Within DFT-LDA, ordered Cd₀.₂₅Hg₀.₇₅Te (R3m) (under 0.5 GPa) is found to have a lowest optical phonon at the zone centre (negative if imaginary) of 18.09 cm⁻¹.
Mg2 Pb1 S2 Se2 Sn1 (Cm) was studied in hybrid DFT (HSE06), where its mean distance from Pb to its 6 nearest neighbours equals 3.031 Å and its mean distance from Sn to its 6 nearest neighbours equals 2.998 Å.
rock salt CdSe (+1% (001) biaxial strain) was studied in DFT (r2SCAN), where its lowest optical phonon at the zone centre (negative if imaginary) equals 73.86 cm⁻¹.
Within DFT (r2SCAN), zinc blende CdS is found to have a mean lattice thermal conductivity at 300 K of 15.93 W/(m K) and a mean lattice thermal conductivity at 300 K with a single isotope of each element of 16.81 W/(m K). In the lab, CdS (P63mc) shows a thermal conductivity of 20 W/(m K) (283 K, handbook value).
Within hybrid DFT (HSE06), Al4 N1 P2 Sb1 (P-4m2) (+0.8% (110) biaxial strain) is found to have a lattice constant a of 3.825 Å, a lattice constant c of 10.49 Å, a density of 3.307 g/cm³, a mean distance to the nearest neighbour of 2.272 Å, a shortest distance from P to its first shell of neighbours of 2.356 Å and a longest distance from P to its first shell of neighbours of 2.360 Å.
Within evGW@r2SCAN, ordered In₀.₅Ga₀.₅Te₀.₅S₂.₅ (P1) is found to have a theoretical band gap of 3.59 eV.
Co6 Sc4 Ti1 V1 (C2/m) was studied in DFT (PBEsol) (remark: without LO-TO splitting), where its highest zone-center phonon equals 308 cm-1.
Within HLE16, ScC3O6H3 (R3m) is found to have a mean electronic relative permittivity of 3.405, a long-wavelength refractive index (mean over directions) of 1.845 and a birefringence (extraordinary less ordinary index) of -0.082.
Al4 As4 Bi1 Ga1 (I-4m2) was studied in PET-OMat-S (machine-learned potential), where its lowest optical phonon at the zone centre (negative if imaginary) equals 46.08 cm⁻¹, its mean lattice thermal conductivity at 300 K equals 15.21 W/(m K), its lattice thermal conductivity across the c axis at 300 K equals 19.15 W/(m K) and its mean lattice thermal conductivity at 300 K with a single isotope of each element equals 15.30 W/(m K).
Within DFT (r2SCAN), Ba2 La4 O9 Sr1 (R3) is found to have an electron effective mass of 0.62 m_e.
Within hybrid DFT (HSE06), Hf1 Si1 Zr1 (P4/nmm) (cell parameters taken from HfTiSi) is found to have a lowest optical phonon at the zone centre (negative if imaginary) of 110.4 cm⁻¹.
Within DFT (r2SCAN), C3 N6 Sc2 (R-3c) (remark: without LO-TO splitting) is found to have a highest zone-center phonon of 2277 cm-1.
Within MACE-MPA-0 (machine-learned potential), Ca1 Nb2 O6 (C2/m) is found to have a bulk modulus of 90 GPa.
Ag1 Al4 Mg1 (C2/m) (+1.6% (001) biaxial strain) was studied in DFT (r2SCAN) (remark: without LO-TO splitting), where its highest zone-center phonon equals 319 cm-1.
O5 Ra3 S1 Sr3 (Cm) was studied in hybrid DFT (HSE06) (remark: doubtful: it includes the strain energy of another functional's geometry), where its energy of mixing from RaSrS2 and RaSrO2 in the R-3m structure equals 53.95 meV/atom.
Sc3C2 (P-3m1) (at 5 GPa) was studied in MACE-MPA-0 (machine-learned potential) (remark: without LO-TO splitting), where its highest zone-center phonon equals 552 cm-1.